| Crystal | Space group | System | Functional | Remark | Result | lab value |
|---|---|---|---|---|---|---|
| InAlTe2 | Cm | - | r2SCAN | - | volume 32.8 Å³ per atom | - |
| CuFeBr2I2 | P1 | +1% biaxial strain in the (001) plane | PBEsol | - | mean electron mass 3.99 electron masses | - |
| half-Heusler ErNiBi | - | - | N12 | - | net moment 0.89 μB per atom | - |
| alpha-CF4 | C2/c | - | HSE06+D3 | - | mean electron mass 0.67 electron masses | - |
| FeCo5Li2 | I4/mmm | -2.4% uniaxial strain along [100], other dimensions held | PBEsol | - | net moment 1.24 μB per atom | - |
| monoclinic Y6ScGaN8 | P2/m, no. 10 | +3% biaxial strain in (001), no Poisson relaxation | r2SCAN | - | calculated smallest direct gap 0.777 eV | - |
| orthorhombic C2N2Te | Cmce, no. 64 | 3 GPa | rVV10 | - | volume 18.5 Å³ per atom | - |
| monoclinic PdCo3SiGe3 | Cm, no. 8 | -2.4% isotropic strain within the (100) plane | r2SCAN | - | volume 13.2 Å³ per atom | - |
| rhombohedral Cd5Hg2Te7 | R3m, no. 160 | - | HSE06 | - | calculated smallest direct gap 0.838 eV | - |
| monoclinic Mo2TiTe6 | C2/m, no. 12 | - | TM | doubtful: it includes the strain energy of another functional's geometry | energy of formation -0.42 eV per atom | - |
| cubic LaCoZn3 | Pm-3m, no. 221 | 5 GPa | SCAN | - | density of states within about 0.2 eV of the Fermi level 0.609 states/eV per atom; spin polarisation near the Fermi level -3.20 %; largest spin moment on one atom 0.942 μB | - |
| Cs2Li4ReO6 | P-3m1 | - | HSE06 | - | energy of formation -1.65 eV per atom | - |
| rhombohedral GeIn2Te4 | R-3m, no. 166 | - | rev-vdW-DF2 | - | density of states within about 0.2 eV of the Fermi level 0.304 states/eV per atom | - |
| rhombohedral BaZnGe2O6 | R-3, no. 148 | with the lattice vectors of SrZnGe2O6 | r2SCAN | - | elastic constant C13 75.40 GPa; elastic constant C33 259.6 GPa; elastic constant C44 28.94 GPa; Poisson's ratio (Hill average) 0.334; longitudinal speed of sound in a polycrystal 6.359 km/s; transverse speed of sound in a polycrystal 3.174 km/s | - |
| hexagonal LaAuGe | P63/mmc, no. 194 | - | MACE-MPA-0 (machine-learned potential) | - | volume 24.6 Å³ per atom | LaAuGe (P63mc): volume = 23.45 Å³/atom (diffraction) |
| rhombohedral Al2Mo5 | R-3m, no. 166 | - | PBEsol | - | density of states within about 0.2 eV of the Fermi level 0.891 states/eV per atom | - |